DFT results

* CsCl-type YCu: r2SCAN electron-phonon resistivity at 300 K 18.8 μΩ-cm
* Co1 S1 Sb1 (space group P2₁3): PBEsol average volume per atom 15.9 Å³/atom; vs lab value: Co1 S1 Sb1 (Pmn21): volume 17.15 Å³/atom (diffraction)
* B3 In1 P4 (space group P4̄m2): LDA formation enthalpy -0.14 eV/atom
* fcc Ca: PBEsol density of states within about 0.4 eV of the Fermi energy 1.172 states/eV per atom, Hill-averaged shear modulus GH 7.93 GPa, isotropic Young's modulus in the Voigt–Reuss–Hill (VRH) scheme 20.73 GPa, elastic modulus C11 22.67 GPa, elastic modulus C12 15.64 GPa, elastic modulus C44 13.54 GPa; vs lab value: shear modulus 7.9 GPa (α (A1), 298 K), Young's modulus 20.6 GPa, C11 27 GPa, C12 18 GPa, C44 16.3 GPa (fcc, single crystal, 295 K)